DFT results

Formula & Space group & Method & Minimum vertical gap E$_{g}$,dir in qsGW [eV] & experiment \\
\hline
RbKO$_{2}$ & Imm2, No. 44 & QSGW & 6.81 & - \\
MgB$_{2}$O$_{4}$ & I$\bar{4}$, No. 82 & QSGW & 11.90 & - \\
RbSbO$_{3}$ & Cmmm, No. 65 & QSGW & 4.08 & - \\
YH3 & P63cm & QSGW & 1.46 & YH3 (P63cm): optical gap = 2.66 eV (at room temperature, by optical transmission, on an epitaxial film) \\
layered LiCoO2 & R-3m & QSGW & 4.65 & - \\